First-principles data

Crystal	Space group	Theory	Remark	Result	expt.
Au<sub>2</sub>Cl<sub>6</sub>Th	No. 72	HSE	-	calculated smallest direct band-gap energy E<sub>g</sub>,dir 3.29 eV	-
Co<sub>5</sub>K<sub>3</sub>S<sub>9</sub>	No. 8	r²SCAN	-	calculated smallest direct band-gap energy E<sub>g</sub>,dir 0.58 eV	-
NbO<sub>6</sub>RhSr<sub>2</sub>	No. 11	HSE	-	calculated smallest direct band-gap energy E<sub>g</sub>,dir 2.30 eV	-
Nd<sub>2</sub>SrTe<sub>4</sub>	No. 122	GGA-PBE	4f levels left out	calculated smallest direct band-gap energy E<sub>g</sub>,dir 1.22 eV	-
O<sub>6</sub>Pa<sub>2</sub>Sr	No. 139	r²SCAN	-	calculated smallest direct band-gap energy E<sub>g</sub>,dir 2.51 eV	-
BH<sub>5</sub>Na<sub>2</sub>	No. 122	HSE	-	calculated smallest direct band-gap energy E<sub>g</sub>,dir 5.60 eV	-
wurtzite FLi	-	HSE	-	calculated smallest direct band-gap energy E<sub>g</sub>,dir 9.96 eV; calculated density 2.16 g/cc; E<sub>compound</sub> − E<sub>competing</sub> phases -761 meV atom⁻¹	FLi (Fm-3m): band gap = 14.2 eV, density = 2.64 g/cm³ (single crystal, 295.4 K)
triclinic TlAu(NO2)2	P-1	r²SCAN	-	calculated smallest direct band-gap energy E<sub>g</sub>,dir 1.42 eV	-
TlTaSBr4	C2	HSE	-	calculated smallest direct band-gap energy E<sub>g</sub>,dir 2.92 eV	-
F<sub>3</sub>Na<sub>4</sub>O<sub>2</sub>Sc	No. 12	HSE	-	calculated smallest direct band-gap energy E<sub>g</sub>,dir 5.57 eV	-
Mg4CdS5	P3m1	HSEsol	-	calculated smallest direct band-gap energy E<sub>g</sub>,dir 2.70 eV; calculated density 3.30 g/cc; E<sub>compound</sub> − E<sub>competing</sub> phases 68 meV atom⁻¹	-
AuO<sub>3</sub>Rb<sub>3</sub>Sn<sub>2</sub>	No. 164	HSE	-	calculated smallest direct band-gap energy E<sub>g</sub>,dir 1.87 eV	-
CrKP<sub>2</sub>Se<sub>7</sub>	No. 5	r²SCAN	-	calculated smallest direct band-gap energy E<sub>g</sub>,dir 1.72 eV	-
B<sub>5</sub>C<sub>2</sub>N<sub>5</sub>	No. 38	r2SCANh	-	calculated smallest direct band-gap energy E<sub>g</sub>,dir 2.46 eV; calculated density 2.19 g/cc	-
Cl<sub>6</sub>PbTl<sub>2</sub>	No. 14	HSE	-	calculated smallest direct band-gap energy E<sub>g</sub>,dir 1.99 eV	-
KO<sub>6</sub>Ru<sub>3</sub>	No. 2	r²SCAN	-	calculated smallest direct band-gap energy E<sub>g</sub>,dir 0.26 eV	-
PbBr2	P63/m	r²SCAN	-	calculated smallest direct band-gap energy E<sub>g</sub>,dir 3.23 eV	PbBr2 (Pnma): band gap = 4.23 eV (from exciton spectrum)
STl<sub>2</sub>	No. 157	HSE	-	calculated smallest direct band-gap energy E<sub>g</sub>,dir 1.61 eV	STl2 (R-3): band gap = 1.0 eV (approximate)
GeHgTe<sub>4</sub>Tl<sub>2</sub>	No. 121	HSE	-	calculated smallest direct band-gap energy E<sub>g</sub>,dir 0.91 eV	-
CrHgO<sub>6</sub>Pb<sub>2</sub>	No. 2	HSE	-	calculated smallest direct band-gap energy E<sub>g</sub>,dir 2.90 eV	-
rhombohedral CaO<sub>4</sub>U	-	HSE	-	calculated smallest direct band-gap energy E<sub>g</sub>,dir 4.16 eV	-
As<sub>2</sub>CuF<sub>7</sub>	No. 8	HSE	-	calculated smallest direct band-gap energy E<sub>g</sub>,dir 3.93 eV	-
I<sub>2</sub>Pb	No. 62	HSE	-	calculated smallest direct band-gap energy E<sub>g</sub>,dir 3.16 eV	I2Pb (P-3m1): band gap = 2.3 eV
F<sub>2</sub>O<sub>2</sub>PbRb<sub>2</sub>	No. 55	HSE	-	calculated smallest direct band-gap energy E<sub>g</sub>,dir 2.58 eV	-